Simulation summary

the aluminum yttrium oxide AlYO3 in P3m1, No. 156 (biaxially strained by +2% in the (0001) plane) was studied in DFT-PBEsol, where its out-of-plane strain normal to (0001) equals -3.281 %.
anti-PbCl2-type rubidium sulfide was studied in PET-OMAD-S (machine-learned potential), where its atomic volume equals 34.1 Å^3/atom. When Rb2S (Fm-3m) is measured, the volume is 37.31 Å³/atom (diffraction).
Within DFT-PBE, Mn4Se3Te in Pmm2 is found to have a magnetic moment of 0.00 μB/atom.
Cd2Hg3Se3Te2 in R3m, No. 160 was studied in MACE-MPA-0 (machine-learned potential), where its atomic volume equals 33.3 Å^3/atom.
the hafnium zirconium titanium oxide HfZrTi2O8 in C2/m, No. 12 (-1.5% axial strain in the [001] direction) was studied in DFT-PBEsol, where its calculated electronic band gap equals 2.08 eV.
HoB2 in P6/mmm (+1% biaxial strain in the (0001) plane) was studied in WC (remark: doubtful), where its mean density of states in a window of roughly ±0.2 eV centred on E_F equals 4.729 states/eV per atom and its spin polarisation near the Fermi level equals -92.74 %.
the yttrium scandium indium nitride Y2Sc2InN5 in R3m, No. 160 was studied in PET-OMAD-S (machine-learned potential) (remark: without LO-TO splitting), where its highest phonon wavenumber at q = 0 (without LO–TO splitting) equals 604 cm^-1.
O8SiSn2W in R3m, No. 160 (P = 2 GPa) was studied in GLLB-SC, where its calculated direct band gap equals 3.684 eV.
Within DFT-PBEsol, rutile TiO2 in P42/mnm (+2.4% biaxial strain in the (100) plane) is found to have a calculated electronic band gap of 1.81 eV. Experiment gives unstrained TiO2 (rutile, P42/mnm) a band gap of 3.0 eV (direct).
Within PBE0@PBE, BaHgF4 in R-3m (at 2 GPa) is found to have a calculated electronic band gap of 5.16 eV.
Co2PdPtNi2 intermetallic in P3m1, No. 156 (+1.6% uniaxial deformation along [0001], cell otherwise fixed) was studied in DFT-PBEsol, where its mean density of states in a window of roughly ±0.2 eV centred on E_F equals 1.195 states/eV per atom, its spin polarisation near the Fermi level equals -70.95 %, its maximum spin magnetic moment on a single atom equals 1.878 μ_B, its E_strained − E_unstrained equals 3.693 meV per atom and its uniaxial stress σ (positive in tension) equals 5.979 GPa.
Within DFT-PBEsol, antiperovskite InNSc3 in Pm-3m, No. 221 (ε_biax = +1% in the (001) plane, all other strains zero) is found to have a mean density of states in a window of roughly ±0.2 eV centred on E_F of 0.475 states/eV per atom, an E_strained − E_unstrained of 2.856 meV per atom and a mean in-plane stress σ_∥ (positive = tensile) of 2.734 GPa.
SrZrRu6Si4 in P6/mmm (at 8 GPa) was studied in DFT-PBE, where its mean density of states in a window of roughly ±0.4 eV centred on E_F equals 0.807 states/eV per atom.
antimony selenoiodide (SbSeI) in Pnma, No. 62 was studied in PBE+D3(BJ), where its a equals 8.629 Å, its lattice constant b equals 4.109 Å, its unit-cell parameter c equals 10.39 Å, its mass density equals 5.905 g/cc, its average nearest-neighbor distance ⟨d_NN⟩ equals 2.819 Å and its min. Sb–1NN distance equals 2.652 Å. Measurements on it find a = 8.708, b = 4.131, c = 10.422 Å (on the paper's own axes) and a density of 5.8 g/cm³ (single crystal).
MnFeAl2 intermetallic in P4/mmm, No. 123 was studied in PET-OMat-S (machine-learned potential) (remark: without LO-TO splitting), where its highest phonon wavenumber at q = 0 (without LO–TO splitting) equals 342 cm^-1.
Within PET-OMAD-S (machine-learned potential), BiLi2O6Sb in P4/m, No. 83 (P = 6 GPa) is found to have an atomic volume of 11.5 Å^3/atom.
the cadmium zinc selenide Cd2ZnSe3 in P3m1, No. 156 was studied in DFT-PBE, where its calculated direct band gap equals 0.640 eV. When Cd2ZnSe3 (alloy, P63mc) is measured, the band gap is 1.99 eV (295 K, photoluminescence).
ordered W0.5Mo0.5O3 in P2_1/m, No. 11 (biaxially strained by +2% in the (001) plane) was studied in rVV10, where its conduction-band effective mass equals 0.81 m0.
Within rSCAN, B2NP in P-6m2, No. 187 (P = 6 GPa) is found to have a directional harmonic mean hole mass ⟨1/m_h*⟩⁻¹ of 0.107 m0.
ordered Hf0.6Zr0.4N in R-3m, No. 166 was studied in DFT-PBEsol, where its atomic volume equals 11.5 Å^3/atom.
Within DFT-PBE, AsAuCu2Se4 in P-42m, No. 111 is found to have an atomic volume of 23.7 Å^3/atom.
Within DFT-PBE, Al3As2P in I-4m2, No. 119 (remark: doubtful) is found to have a conduction-band effective mass of 0.33 m0.
Within DFT-r2SCAN, Y2GeHfO7 in Cm is found to have an atomic volume of 15.1 Å^3/atom.
MgZnO2 in Cm (+1.5% uniaxial strain along [010]) was studied in DFT-PBE, where its distance from O to its farthest first-shell neighbor equals 2.020 Å and its average Poisson strain equals -0.528 %.
Within DFT-PBEsol, the barium aluminum hafnium oxide BaAl2HfO6 in P4/mmm, No. 123 is found to have a directional harmonic mean hole mass ⟨1/m_h*⟩⁻¹ of 2.046 m0.
Within MACE-MPA-0 (machine-learned potential), B2CdHfO6 in R-3, No. 148 is found to have a softest optical mode frequency at q = 0 (negative if unstable) of 115.8 cm^-1.
CuPt-ordered GaAlAs2 in R3m was studied in DFT (LDA), where its enthalpy of formation equals -0.22 eV per atom.
the lead germanide PbGe in F-43m, No. 216 was studied in PET-OMat-S (machine-learned potential), where its isotropic shear modulus μ (Hill approximation) equals 22.12 GPa, its aggregate Young's modulus Y (VRH) equals 54.05 GPa, its second-order elastic constant C11 equals 54.81 GPa, its second-order elastic constant C12 equals 21.16 GPa and its second-order elastic constant C44 equals 26.57 GPa.
Within PET-OMAD-S (machine-learned potential), AlAsInP in P3m1, No. 156 is found to have an enthalpy of formation of -0.31 eV per atom.
Within revPBE, CsCl-type InSb is found to have a calculated electronic band gap of 0.00 eV. When InSb (cubic, F-43m) is measured, the band gap is 0.18 eV (300 K).
Within r2SCAN+D3(BJ), S in R-3 is found to have an atomic volume of 23.1 Å^3/atom. As measured, it has a volume of 24.10 Å³/atom (diffraction).
the indium gallium aluminum arsenide In3Ga2AlAs6 in Cm, No. 8 was studied in SCAN (remark: doubtful: it includes the strain energy of another functional's geometry), where its enthalpy of formation equals -0.36 eV per atom.